Formula, Space group, System, Theory, Remark, Result, lab value
Zn6SSe4Te, P3m1, -, GGA-PBEsol, -, length of lattice vector a 4.009 Å; c 19.64 Å, -
Zn3S2Se, Imm2, "(100) surface plane, 3.9 Å thick layer", GGA-PBEsol, -, average nearest-neighbor distance 2.264 Å; distance between the top and bottom atomic planes of the slab 2.594 Å; shortest interatomic distance 2.239 Å, -
Pb2Sn2S3Se3, C2/m, -, PBE+D3(BJ), -, "length of lattice vector a 17.79 Å; b-axis lattice constant 4.006 Å; c 7.019 Å; calculated density 6.566 g/cm^3; average nearest-neighbor distance 2.701 Å; ∠(a, c) of the conventional cell 95.22 °", -
OsPt4, R-3m, "neutral point defect v_Os, 35-atom simulation cell", PBE+rVV10L, -, D(E) averaged from about 0.4 eV below to about 0.4 eV above EF 1.158 states/eV per atom, -
2H-SiC, P63mc, -, r²SCAN, -, volume per atom 10.3 Å³/atom, volume 10.34 Å³/atom (diffraction)
Sc3InN4, P4/mmm, "(110) surface plane, 4.6 Å thick layer", PET-OMAD-S (machine-learned potential), -, E_surf 1.14 J m⁻², -
BeCd2SSe2, Imm2, -, GGA-PBE, -, compression modulus 56 GPa, -
B2 HfRu, Pm-3m, "(110) surface, 9.1 Å film", GGA-PBEsol, -, average nearest-neighbor distance 2.701 Å; distance between the top and bottom atomic planes of the slab 6.793 Å; shortest interatomic distance 2.636 Å, -
MgZnPI, P3m1, "(11-20) surface plane, 6.4 Å thick layer", GGA-PBE, -, VBM depth below vacuum 5.19 eV, -
hcp Zn, P63/mmc, "(0001) surface, 7.2 Å film", GGA-PBEsol, -, WF 4.50 eV, "work function 4.4 eV (single crystal, (0001) face, photoemission)"
PbSiGe2, Pmn21, "(100) surface plane, 8.4 Å thick layer", PET-OMAD-S (machine-learned potential), -, E_surf 0.81 J m⁻², -
low cristobalite (silica), -, "(100) surface plane, 7.6 Å thick layer", GGA-PBEsol, -, electron affinity 2.42 eV, SiO2 (phase not stated): electron affinity 0.9 eV
SnOS, P213, "(001) surface, 5.7 Å film", GGA-PBEsol, -, E_surf 0.39 J m⁻², -
In2SeS, Pm, "Sb substituting for S (site 2 of 2), 1 in 8", PBE+D3(BJ), -, substitution energy E_sub 2.01 eV, -
LiGaTe2 (lithium gallium telluride), P-4m2, -, GGA-PBEsol, -, length of lattice vector a 4.236 Å; c 6.480 Å; calculated density 4.738 g/cm^3; average nearest-neighbor distance 2.653 Å; avg. distance from Te to its 4 NNs 2.667 Å, -
Cd2AsP3, C2, "neutral point defect v_As, 24-atom supercell, elemental reference states", GGA-PBE, doubtful: it includes the strain energy of another functional's geometry, defect formation energy 1.65 eV, -
Mn3Co3As2P, P-6, -, MACE-MPA-0 (machine-learned potential), -, volume per atom 12.6 Å³/atom, -
GeSi3O8, C2, "neutral point defect O_i, 24-atom simulation cell", LDA, -, calculated maximum gap around the Fermi energy 4.013 eV; calculated gap between the highest occupied and lowest unoccupied levels 4.013 eV, -
SrCaTi2O6, I-42m, -, GGA-PBEsol, -, volume per atom 11.4 Å³/atom, -
Nb3SbO10, Cm, -, GGA-PBEsol, -, formation enthalpy -2.30 eV atom⁻¹, -
Ge4CSi3, P3m1, -, rev-vdW-DF2, -, calculated band gap Eg 0.00 eV, -
Pd2TeS3, P21, -, r²SCAN, -, calculated band gap Eg 0.00 eV, -
beta-silicon nitride, -, "neutral point defect v_N (site 2 of 2), 28-atom simulation cell", mBJ, doubtful, net spin magnetic moment per cell 0.500 μB; largest local spin magnetic moment μ_spin 0.088 μB, -
Pb2SSe, R-3m, -, HSE06, -, calculated band gap Eg 0.95 eV, "PbS0.5Se0.5 (alloy, Fm-3m): band gap 0.33 eV (300 K)"